DFT results

| Formula | Space group | Case | Functional | Mean atomic volume [A^3/atom] | expt. |
|---|---|---|---|---|---|
| Nb2KCsO6 | R3m, #160 | - | GGA-PBEsol | 13.8 | - |
| BiInCdMg | Pmmm, #47 | - | vdW-DF-C09 | 25.2 | - |
| Mn3CrMo2 | R-3m, #166 | +1% (0001) biaxial strain | BLYP | 13.1 | - |
| GaPdLi2 | F-43m, #216 | - | GGA-PBEsol | 13.6 | - |
| Ti4CP2N | P-3m1, #164 | - | r2SCAN+SOC | 12.4 | - |
| NbTaO2Br4I2 | Cm, #8 | - | SevenNet-l3i5+D3(BJ) (machine-learned potential) | 27.4 | - |
| digold sulfide | Pn-3m, #224 | - | HSE06 | 24.9 | volume = 21.09 Å³/atom (diffraction) |
| InNiBi | F-43m | - | HSEsol | 20.8 | - |
| scandium orthoniobate | Pnc2, #30 | - | HSE06 | 11.6 | - |
| TeO3 | R-3c | - | r²SCAN | 11.5 | volume = 11.35 Å³/atom (diffraction) |
| V4Ti4C3N | I4mm, #107 | - | GGA-PBEsol | 11.2 | - |
| SnGe5Si2 | R3m, #160 | - | HSE12 | 23.4 | - |
| ZrLaN2I | P21/m, #11 | 2 GPa | GGA-PBEsol | 21.8 | - |
| ZrTaV4 | F-43m | - | r²SCAN | 15.6 | - |
| Ir3Mg | Imm2, #44 | 3 GPa | GGA-PBEsol | 14.1 | - |
| rhombohedral BaTiO3 | R3m | +2.4% biaxial strain in the (0001) plane | GGA-PBEsol | 13.2 | unstrained BaTiO3 (R3m): volume = 12.84 Å³/atom (diffraction) |
| Al3Fe2Mn | Cmmm, #65 | - | HSE06 | 13.9 | - |
| Zn2Rh2LaB | P4/mmm, #123 | - | MACE-MPA-0 (machine-learned potential) | 16.8 | - |
| Mg3Cd3S2Se4 | P3m1, #156 | - | r2SCAN+D3(BJ)-ATM | 26.0 | - |
| CdK2GeS4 | I-4, #82 | - | LDA | 25.1 | - |
| Ge3Se | Cmcm, #63 | - | GGA-PBEsol | 19.9 | - |
| Mg6S2Te3Se | P1, #1 | - | HSE06 | 28.3 | - |
| GaZn2Sr | R-3m, #166 | - | HISS | 23.4 | - |
| CsRb3Te2 | P-4m2 | - | r2SCAN+D3(BJ) | 52.8 | - |